Simulation summary

crystal; symmetry; system; method; remark; result; experiment
TaWN₂(1 0 0); Imm2; film 7.2 angstroms in thickness; optB88-vdW; doubtful: it includes the strain energy of another functional's geometry; γ_surf 2.64 J/m²; -
wurtzite aluminum nitride(11-20); -; film 7.8 angstroms in thickness; LDA; -; calculated band gap 2.83 eV; bulk AlN (P63mc): band gap 6.1 eV (direct)
TaTiO₄(0 1 0); Cmmm; film 3.4 angstroms in thickness; MACE-MPA-0 (machine-learned potential); -; γ_surf 0.91 J/m²; -
TiSnS₂Se₂; P3m1; antimony on the titanium site (Sb(Ti)), substitution level 1/4; r2SCAN+D3(BJ); -; "a-axis length 3.674 Å; cell parameter along the c axis 12.01 Å; average of the 6 shortest interatomic distances from the doping site 2.638 Å; relative change in volume per atom 3.074 %"; -
α-tin monoxide; -; two-dimensional structure, 1L; PBE+D3(BJ); -; valence band maximum below the vacuum level 5.44 eV; SnO (P4/nmm): ionisation energy 4.65 eV (film, p-type, measured in air, photoelectron spectroscopy in air)
Hf₂Zr₃NbN₆; P2/m; neutral nitrogen vacancy defect (Vac(N)) (next to 2 Hf, 2 Nb and 2 Zr), 24-atom cell, chemical potentials of the pure elements; RPBE; doubtful: it includes the strain energy of another functional's geometry; defect formation energy 2.05 eV; -
Li₂Ga₂SiGe; P-4m2; neutral germanium antisite on the gallium site (Ge(Ga)), periodic cell with 24 atoms; r2SCAN; -; average DOS within approximately ±0.4 eV of the Fermi level 0.167 states/eV per atom; -
InGaAl₂O₆; R3; tin on the gallium site (Sn(Ga)), substitution level 1/4; r2SCAN; doubtful: it includes the strain energy of another functional's geometry; substitution energy E_sub 2.98 eV; -
corundum-type In2O3; R-3c; (0001) surface, 7.3 Å film; PBE; -; valence band maximum below the vacuum level 6.59 eV; In2O3 (Ia-3): ionisation energy 8.15 eV
Ti3CN2; P-3m1; (10-10) surface, 10.5 Å film; PBEsol; -; work function Φ 3.54 eV; -
In₆P₄SbAs; C2; -; PBE; -; "ρ 4.904 g/cm³; mean NN distance 2.618 Å; a-axis length 6.115 Å; b-axis lattice constant 18.29 Å; cell parameter along the c axis 6.114 Å; conventional unit cell angle β 90.01 degrees"; -
Hf₂Se₃S; Cm; -; PET-OMat-S+D3(BJ) (machine-learned potential); without LO-TO splitting; maximum zone-center phonon frequency (no LO-TO splitting) 292 cm^-1; -
MgCdZn₂Se₂S₂; Cm; -; PBEsol; -; "orientationally averaged effective hole mass (harmonic average) 0.353 m0; ΔE_mix vs. Cm MgCdZn₂Se₄ and Cm MgCdZn₂S₄ -0.011 meV/atom"; -
D019 Zr₃Al; -; -; AM05; -; average volume per atom 20.5 Å³ per atom; Zr3Al (Pm-3m): volume 21.18 Å³/atom (diffraction)
Au₂O₃ (gold(III) oxide); Fdd2; -; HSE06@PBE; -; calculated direct band gap 2.678 eV; -
TlGa₃Ge₄Te₄; Cm; two-dimensional structure, 1L; PBE+D3(BJ); -; orientationally averaged effective hole mass (harmonic average) 0.214 m0; -